* ZnBa₂TeO₆ (C2/m, No. 12): DFT-HSE06 calculated bandgap 3.85 eV [measured: ZnBa2TeO6 (12-layer polytype, R-3m): band gap 3.52 eV (powder, UV-visible absorption)]
* Ag₂BaSiS₄ (I222, No. 23): r2SCAN+rVV10 total magnetic moment per atom 0.00 Bohr magnetons per atom
* Ti₃ScAs₂ (I4mm, No. 107): r2SCAN+rVV10 formation energy -1.04 eV atom⁻¹
* chalcopyrite AlLiTe₂: r2SCAN+rVV10 theoretical density 4.05 g/cm3, formation energy ΔEcp relative to the most competing phases -56 meV atom⁻¹, cohesion energy 3.42 eV atom⁻¹
* MgGaAlTe4 (I-4): DFT-r2SCAN modulus of rigidity (G) 17 GPa, modulus of elasticity in tension 43 GPa
* cinnabar (HgS) (P3121): r2SCAN+rVV10 electron DOS mass 0.59 m_0, hole density-of-states effective mass 4.50 m_0, closest approach in energy of the next band to the lowest conduction band in the vicinity of the CBM 1.88 eV, m*e along the lightest axis 0.36 m_0, largest principal value of the conduction-band effective mass tensor 0.70 m_0, magnitude of the exchange splitting of the conduction band edge 0.00 eV [measured: HgS (zinc blende, F-43m): electron mass 0.05 m_e]
* Bi₂Sr₂O₂Se₃ (C2/m, No. 12): r2SCAN+rVV10 calculated bandgap 1.42 eV
* Th₂C (R3̄m, No. 166): the Boltzmann equation for a metal (on r2SCAN's electron-phonon coupling, with PBEsol's spin-orbit correction) electron MFP at 300 K (r²SCAN, incl. SOC correction if any) 2.4 nm, resistivity due to phonon scattering at 300 K, calculated with the r2SCAN functional and any correction for spin-orbit interaction 48.78 μΩ cm, r2SCAN square-wire resistivity ρ (w = 8 nm, T = 300 K, any SOC correction included) 53.0 μΩ cm, electron Drude lifetime τD at T = 300 K from r2SCAN, with spin–orbit correction if any 5.4 fs, electrical resistivity anisotropy ratio (max/min) 1.54, ρel-ph (T = 300 K, lowest-resistivity direction) 43.10 μΩ cm
* In₂TeSe₄ (I4/m, No. 87): r2SCAN+rVV10 κL along a at 300 K (BTE, r2SCAN) 2.94 W/m-K, lattice contribution to the thermal conductivity along b at 300 K (Boltzmann transport, r2SCAN meta-GGA) 2.94 W/m-K, r2SCAN BTE lattice thermal conductivity along c at 300 K 3.85 W/m-K, Λ at κ_cum/κL = 0.5 (r2SCAN phonon BTE, 300 K) 49.9 nm, isotopically pure average lattice thermal conductivity at 300 K (r2SCAN, BTE) 3.28 W/m-K, proportion of heat-carrying phonon scattering due to four-phonon interactions in an r2SCAN BTE calculation at 300 K 12.0 %
* Rb₂TeO₃ (C2/m, No. 12): PBE0 volume per atom 24.0 Å³ per atom [measured: volume 22.73 Å³/atom (diffraction)]
* C10N2SeF6 (P21): r2SCAN+rVV10 compression modulus 17 GPa
* Ga₂FeHf₆ (P6̄2m, No. 189): DFT-r2SCAN formation energy -0.32 eV atom⁻¹
* K2AgIrCl6 (P-3m1): r2SCAN+rVV10 calculated EP at the smallest direct gap 0.00 eV
* zinc-blende CdS, temperature: 900, bands: hse06, carriers: holes, doping: 19: phonons at Γ and the response to a field (r2SCAN+rVV10) static dielectric constant used in AMSET 8.9, effective polar phonon frequency in energy units 37 meV
* Rh₂CdS₄(110) (Fd3̄m, No. 227): DFT-r2SCAN (remark: may be polar) surface energy σ 1.08 J/m²
* RuTcZrSc (F4̄3m, No. 216): DFT-r2SCAN formation energy -0.44 eV atom⁻¹
* Sn3Te4 (Pm-3m): DFT-r2SCAN compression modulus 43 GPa
* La₆N₅ (C2/m, No. 12): r2SCAN+rVV10 theoretical density 6.79 g/cm3, formation energy ΔEcp relative to the most competing phases -4 meV atom⁻¹, cohesion energy 5.95 eV atom⁻¹, density of states at the Fermi level 0.31 per eV per atom
* Na₂ZrO₆H₆ (R3, No. 146): DFT-HSE06 calculated bandgap 6.81 eV
* Cu2ZnSnTe2Se2 (C2): DFT-HSE06 calculated minimum direct band gap 0.56 eV
* SnIn₂Se₄ (C2/m, No. 12): rev-vdW-DF2 volume per atom 27.5 Å³ per atom
* Nb₂Cu₃O₈ (P1̄, No. 2): DFT-HSE06 Λ at κ_cum/κL = 0.5 (HSE06 phonon BTE, 300 K) 31.3 nm, Γ_4ph/Γ_total of heat-carrying modes (300 K, BTE, HSE06) 7.6 %
* zircon VScO₄: DFT-r2SCAN theoretical density 3.78 g/cm3, formation energy ΔEcp relative to the most competing phases -55 meV atom⁻¹, cohesion energy 6.48 eV atom⁻¹ [measured: density 3600 kg/m³]
* Cd4O3Se (I-42m), (110) surface: DFT-r2SCAN surface energy σ 0.65 J/m²
* Zn₂TeS (I4̄2d, No. 122), temperature: 300: r2SCAN+rVV10 r2SCAN BTE lattice thermal conductivity along c at 300 K 13.92 W/m-K
* Pd₃Ca₂Ge (R3̄m, No. 166): r2SCAN, intrinsic part, bands filled at 300 K unconventional spin Hall conductivity (r²SCAN, spin polarisation along the spin flow) 50 ħ/e S/cm, intrinsic spin Hall conductivity calculated with r²SCAN -40 ħ/e S/cm
* FeTiO3 (P-1): HSE06, on the structure from r2SCAN+U electronic contribution to the dielectric constant 5.27
* ZnMg₃Se₄ (P4̄3m, No. 215): first-order quasi-harmonic phonons in HSE06 (with r2SCAN's k-mesh correction) V(300 K) from first-order QHA with HSE06 25.77 Å³ per atom, fraction of the positive contribution to thermal expansion canceled by modes with negative Grüneisen parameters at 300 K (HSE06) 29 %
* AlInAg₂Se₂S₂ (C2, No. 5): perturbation theory (r2SCAN) high-frequency dielectric constant used as input to AMSET 6.4
* Mo₂Lu₂C₃(101) (C2/m, No. 12): DFT-r2SCAN surface energy σ 2.18 J/m²
* Cs₂HfB₂O₆ (R3̄m, No. 166): DFT-r2SCAN compression modulus 45 GPa
* ScMn₂O₆ (P3̄1m, No. 162), temperature: 300: Boltzmann equation in PET-OMat, on a structure that the potential relaxed and DFT didn't (remark: without scattering by electrons or spins; metallic, and in good metals electrons carry most of the heat; the lattice part leaves out scattering by electrons, so may be too high) mean lattice thermal conductivity κL at 300 K (BTE, machine learning potential) 9.31 W/m-K, phonon thermal conductivity in the direction of highest conductivity at 300 K from Boltzmann transport calculations with an ML potential 10.65 W/m-K, lowest directional lattice thermal conductivity at 300 K from the Boltzmann transport equation with a machine-learning interatomic potential 6.64 W/m-K, ratio of κL along the most conductive direction to that along the least conductive at 300 K (Boltzmann transport, ML interatomic potential) 1.60, orientation-averaged phonon thermal conductivity at 300 K excluding phonon-isotope scattering (BTE with MLIP force constants) 9.32 W/m-K, κ_lat (a axis, 300 K, MLIP-BTE) 10.65 W/m-K